First-principles data

At the r2SCAN meta-GGA level, monoclinic ordered In<sub>0.625</sub>Al<sub>0.375</sub>N (C2/m) shows a unit cell dimension a of 10.95 angstrom, a lattice parameter b of 6.292 angstrom, a unit cell dimension c of 5.431 angstrom, a ρ of 7.214 g/cm3, an average nearest-neighbour interatomic distance of 2.163 angstrom and an angle β between the conventional lattice vectors a and c of 109.3 deg.
At the MS2 level, NiAs-type NbS (P63/mmc) (+1% biaxial strain in the (0001) plane) shows an electronic DOS in a window of about ±0.2 eV centered on the Fermi energy of 0.636 states/eV per atom, a mean Fermi velocity ⟨v<sub>F</sub>⟩ of 5.659 10⁵ m/s, a strain energy E<sub>s</sub> of 2.047 meV atom⁻¹ and an average of the two in-plane principal stresses (tension taken as positive) of 2.736 GPa.
At the DFT-LDA level, NaBrF (I4/mmm) shows a lowest optical phonon frequency at Γ (imaginary shown as negative) of 54.05 cm⁻¹.
According to HSE06@PBE, monoclinic Lu<sub>4</sub>O<sub>3</sub>Te<sub>3</sub> (Cm) has a calculated minimum direct energy gap of 1.705 eV.
According to GGA-PBE, tetragonal MgCu<sub>2</sub>O<sub>4</sub> (I4<sub>1</sub>/a) has a unit cell dimension a of 5.443 angstrom, a unit cell dimension c of 9.426 angstrom, a ρ of 5.122 g/cm3, an average nearest-neighbour interatomic distance of 1.896 angstrom, a shortest Mg–X distance (X in the first shell) of 2.203 angstrom and a largest Mg–ligand distance in the first coordination shell of 2.368 angstrom.
At the GGA-PBE level, monoclinic Fe<sub>2</sub>Co<sub>2</sub>Pd<sub>3</sub>Ni (P2/m) shows an electronic DOS in a window of about ±0.2 eV centered on the Fermi energy of 0.910 states/eV per atom, a degree of spin polarisation around E<sub>F</sub> of -69.59 % and a highest spin moment of any atom of 2.952 μ_B.
According to GGA-PBEsol, wurtzite indium(III) phosphide (P6<sub>3</sub>mc) (ε_[0001] = +3%, uniaxial) has a calculated minimum direct energy gap of 0.417 eV. In the lab, InP (P63mc) shows a band gap of 1.42 eV (nanostructure, 300 K, photoluminescence).
At the GGA-PBE level, tetragonal CuFe<sub>7</sub>C<sub>2</sub> (P4/mmm) ((001) biaxial strain, ε<sub>∥</sub> = -1.5%, ε<sub>⊥</sub> = 0) shows a density of states at the Fermi level of 0.526 states/eV per atom, a degree of spin polarisation around E<sub>F</sub> of -24.70 % and a highest spin moment of any atom of 2.892 μ_B.
At the r2SCAN meta-GGA level, tetragonal Cs<sub>2</sub>K<sub>3</sub>NaO<sub>2</sub>Te (P-4m2) shows a formation energy from the elements of -1.14 eV per atom.
According to rVV10, Pb2Si6C7Ge (P3m1) (-3.6% biaxial strain in the (0001) plane, other dimensions held) has an electronic DOS in a window of about ±0.4 eV centered on the Fermi energy of 0.172 states/eV per atom.
According to PBE+D3, LiBi (P4/mmm) (at 4 GPa) (remark: without LO-TO splitting) has a highest-frequency Γ mode without LO–TO splitting of 306 cm⁻¹.
According to GGA-PBE, Co4AlSi (P-6m2) has a ρ of 7.199 g/cm3, an average nearest-neighbour interatomic distance of 2.339 angstrom, a unit cell dimension a of 3.976 angstrom, a unit cell dimension c of 4.898 angstrom and a mean first-shell distance at the Co site of 2.541 angstrom.